- TaVO5 [P21/m], (010) surface, 9.3 Å film: GGA-PBEsol ionization energy 6.37 eV
- Y$_4$P$_3$S [Pm$\bar{3}$m]: GGA-PBE cell volume per atom 22.3 Å^3/atom
- skippenite (Bi2Se2Te) [R-3m]: HSE06 calculated maximum gap around the Fermi energy 1.241 eV, calculated gap between the highest occupied and lowest unoccupied levels 1.241 eV; vs experiment: Bi2Se2Te (alloy, R-3m): band gap 0.25 eV (ARPES at 10-80 K)
- hafnium silicon telluride (HfSiTe) [P4/nmm], (100) surface, slab thickness = 9.1 Å: MACE-MPA-0 (machine-learned potential) γ$_{surf}$ 1.37 J/m²
- Cs4Sn3PbBr12 [Im-3m]: PET-OMat-S+D3(BJ) (machine-learned potential) cell volume per atom 40.0 Å^3/atom
- Ge$_5$Si [P$\bar{3}$m1], neutral Si-site vacancy, 36 atoms per supercell: r²SCAN mean radial displacement of the defect's first coordination shell (positive outward) -0.217 Å, largest displacement magnitude among host-lattice atoms 0.385 Å
- rock-salt lanthanum arsenide [Fm$\bar{3}$m]: PW91 (remark: doubtful) mean density of states in a window of roughly ±0.2 eV centred on E$_F$ 0.086 states/eV per atom
- Ba2PbZn3O6 [C2]: MACE-MPA-0 (machine-learned potential) cell volume per atom 17.2 Å^3/atom
- Y$_2$AlSnGe$_2$, (100) thin film, film thickness ~10 Å, plane indexed on the ordered lattice, Sc replacing the outermost Y atoms: GGA-PBE mean nearest-neighbor separation 2.800 Å, separation of the outermost nuclei along the surface normal 8.509 Å, substituent–host NN distance in the slab 2.717 Å
- AuAg [P$\bar{6}$m2], (11$\bar{2}$0) surface, slab thickness = 8.6 Å: GGA-PBEsol γ$_{surf}$ 1.19 J/m²
- rutile VO2 [P42/mnm], (100) surface, 11.5 Å film: GGA-PBE E$_{vac}$ − E$_F$ 5.82 eV; vs experiment: VO2 (P21/c): work function 4.81 eV
- In4Se3S, sheet: LAK (remark: doubtful) ionization energy 6.32 eV